First-principles data

Task: estimate the DFT-HSE06 result for V_O⁰ (2-fold site) in FeCsS2O8 (P-3) (36-atom cell) (remark: not the ground state).
Answer: calculated maximum bandgap in the neighbourhood of the Fermi energy 2.614 eV, calculated energy gap between occupied and unoccupied states 2.614 eV, net spin magnetic moment per cell 15 Bohr magnetons and largest atomic spin magnetic moment 4.196 Bohr magnetons

Task: estimate the MGGAC result for half-Heusler RhZrSb.
Answer: calculated maximum bandgap in the neighbourhood of the Fermi energy 1.184 eV and calculated energy gap between occupied and unoccupied states 1.184 eV

Task: estimate the PBEsol+D3 result for AgBS2 (R3c).
Answer: calculated maximum bandgap in the neighbourhood of the Fermi energy 1.909 eV and calculated energy gap between occupied and unoccupied states 1.909 eV

Task: estimate the r²SCAN+D3(BJ)-ATM result for He_i⁰ in Zn2Mg2CsAs3 (Pmmm) (32-atom cell).
Answer: calculated maximum bandgap in the neighbourhood of the Fermi energy 1.212 eV and calculated energy gap between occupied and unoccupied states 1.212 eV

Q: What does DFT-PBEsol give for S substituting for O (2-fold site) in NaCdVO4 (Cmcm) (1 in 16)?
A: The calculated maximum bandgap in the neighbourhood of the Fermi energy is 2.713 eV and the calculated energy gap between occupied and unoccupied states is 2.713 eV.

Q: What does DFT-HSE06 give for Mg_Al (site 4 of 5) in ordered Ga0.375Al0.625P0.25As0.75 (R3m) (1 in 15)?
A: The calculated maximum bandgap in the neighbourhood of the Fermi energy is 1.697 eV and the calculated energy gap between occupied and unoccupied states is 0.000 eV.

Task: estimate the DFT-HSE06 result for V_Se⁰ (site 1 of 2) in ordered ZnS0.5Se0.5 (Pmc2_1) (32-atom cell).
Answer: calculated maximum bandgap in the neighbourhood of the Fermi energy 2.505 eV and calculated energy gap between occupied and unoccupied states 2.505 eV

Q: What does LC-ωPBE give for In2MnS2Se2 (C2)?
A: The calculated maximum bandgap in the neighbourhood of the Fermi energy is 6.634 eV, the calculated energy gap between occupied and unoccupied states is 6.634 eV and the largest atomic spin magnetic moment is 4.469 Bohr magnetons.

Q: What does optB88-vdW give for Pb_Sn (site 1 of 2) in ordered Mg1.5Zn0.5SnO3 (Pm) (1 in 4)?
A: The calculated maximum bandgap in the neighbourhood of the Fermi energy is 1.966 eV and the calculated energy gap between occupied and unoccupied states is 1.966 eV.

Task: estimate the DFT (LDA) result for S substituting for P (next to 1 Al and 3 Ga) in GaAl2PAs2 (P3m1) (1 in 8) (remark: doubtful).
Answer: calculated maximum bandgap in the neighbourhood of the Fermi energy 0.441 eV

Task: estimate the DD-RSH-CAM result for Cs_i⁰ in GaCsH4 (Pnma) (48-atom cell).
Answer: calculated maximum bandgap in the neighbourhood of the Fermi energy 6.022 eV and largest atomic spin magnetic moment 0.024 Bohr magnetons

Task: estimate the PBEsol+D3 result for Ag substituting for Hg in Na2HgSnSe4 (I-4) (1 in 4).
Answer: calculated maximum bandgap in the neighbourhood of the Fermi energy 0.720 eV and calculated energy gap between occupied and unoccupied states 0.134 eV

Task: estimate the AM05 result for ordered Cs0.5Rb0.5Te0.5Se0.5 (P3m1).
Answer: calculated maximum bandgap in the neighbourhood of the Fermi energy 0.523 eV and calculated energy gap between occupied and unoccupied states 0.523 eV

Task: estimate the r²SCAN+D4 result for Sb substituting for P (site 3 of 4) in In2PAs (P3m1) (1 in 12).
Answer: calculated maximum bandgap in the neighbourhood of the Fermi energy 0.499 eV and calculated energy gap between occupied and unoccupied states 0.499 eV

Task: estimate the DFT-HSE06 result for Ga4Al4P5As3 (Pmm2).
Answer: calculated maximum bandgap in the neighbourhood of the Fermi energy 2.105 eV and calculated energy gap between occupied and unoccupied states 2.105 eV

Task: estimate the DFT-HSE06 result for V_Mn⁰ in RuMn2C6N6 (P-31m) (30-atom cell) (remark: doubtful).
Answer: calculated maximum bandgap in the neighbourhood of the Fermi energy 2.346 eV

Task: estimate the DFT-r2SCAN result for Au_Cu in CuFrF3 (I4/mcm) (1 in 6).
Answer: calculated maximum bandgap in the neighbourhood of the Fermi energy 2.649 eV and calculated energy gap between occupied and unoccupied states 0.000 eV

Task: estimate the DD-RSH-CAM result for V_As⁰ in AuCs2As (Cmcm) (32-atom cell).
Answer: calculated maximum bandgap in the neighbourhood of the Fermi energy 0.905 eV and largest atomic spin magnetic moment 0.028 Bohr magnetons

Task: estimate the vdW-DF2 result for As substituting for Te (next to 3 Ba, 2 Ca and 1 Sr) in Ba2SrCaTe4 (P2/m) (4.17% As).
Answer: calculated maximum bandgap in the neighbourhood of the Fermi energy 1.616 eV and calculated energy gap between occupied and unoccupied states 0.000 eV

Q: What does DFT-r2SCAN give for Br_S in ordered Cd0.8Hg0.2S0.2Te0.8 (R3m) (1 in 4)?
A: The calculated maximum bandgap in the neighbourhood of the Fermi energy is 0.261 eV and the calculated energy gap between occupied and unoccupied states is 0.000 eV.

Task: estimate the DFT-r2SCAN result for Sb_Se (site 2 of 3) in In2ZnSSe3 (P1) (1 in 15).
Answer: calculated maximum bandgap in the neighbourhood of the Fermi energy 0.652 eV and calculated energy gap between occupied and unoccupied states 0.652 eV

Q: What does DD-RSH-CAM give for Se_O (site 2 of 2) in ZnNaSO4F (C2/c) (1 in 16)?
A: The calculated maximum bandgap in the neighbourhood of the Fermi energy is 6.984 eV and the calculated energy gap between occupied and unoccupied states is 6.984 eV.

Task: estimate the r²SCAN0 result for Ga7P5Sb2 (Cm).
Answer: calculated maximum bandgap in the neighbourhood of the Fermi energy 1.453 eV and calculated energy gap between occupied and unoccupied states 1.453 eV

Task: estimate the HSE06+D3(BJ) result for Se_S⁰ (site 1 of 4) in ordered SnS1.6Se0.4 (P-3m1) (45-atom cell).
Answer: calculated maximum bandgap in the neighbourhood of the Fermi energy 1.531 eV and calculated energy gap between occupied and unoccupied states 1.531 eV
When undoped SnS1.6Se0.4 (alloy, P-3m1) is measured, the band gap is 1.9 eV (300 K, piezoreflectance).

Task: estimate the DFT-HSE06 result for Zr-site vanadium in Ruddlesden-Popper ZrBa2O4 (I4/mmm) (1 in 5) (remark: doubtful).
Answer: calculated maximum bandgap in the neighbourhood of the Fermi energy 3.235 eV

Task: estimate the HSE06+D3(BJ) result for I_Se (site 5 of 5) in Pt2Hf3Se10 (C2/m) (3.33% I).
Answer: calculated maximum bandgap in the neighbourhood of the Fermi energy 0.507 eV and calculated energy gap between occupied and unoccupied states 0.000 eV

Task: estimate the B3LYP result for Sb_Al⁰ (next to 4 Sb) in ordered AlP0.4Sb0.6 (Imm2) (30-atom cell) (remark: doubtful).
Answer: calculated maximum bandgap in the neighbourhood of the Fermi energy 0.717 eV and calculated energy gap between occupied and unoccupied states 0.717 eV

Q: What does DFT-HSE06 give for a neutral In interstitial in ScIn6GaN8 (Pm) (32-atom cell)?
A: The calculated maximum bandgap in the neighbourhood of the Fermi energy is 0.358 eV and the calculated energy gap between occupied and unoccupied states is 0.000 eV.

Task: estimate the DFT-HSE06 result for a 2D slab of PtAcI.
Answer: calculated maximum bandgap in the neighbourhood of the Fermi energy 0.967 eV and calculated energy gap between occupied and unoccupied states 0.967 eV

Task: estimate the r²SCAN+rVV10 result for In substituting for Li in LiNbO2 (P63/mmc) (1 in 8).
Answer: calculated maximum bandgap in the neighbourhood of the Fermi energy 1.235 eV and calculated energy gap between occupied and unoccupied states 1.235 eV

Task: estimate the vdW-DF-C09 result for IrLa6O12 (R-3).
Answer: calculated maximum bandgap in the neighbourhood of the Fermi energy 2.498 eV and calculated energy gap between occupied and unoccupied states 0.540 eV

Task: estimate the DFT-HSE06 result for VCa2O3 (Immm).
Answer: calculated maximum bandgap in the neighbourhood of the Fermi energy 3.576 eV, calculated energy gap between occupied and unoccupied states 3.576 eV and largest atomic spin magnetic moment 2.409 Bohr magnetons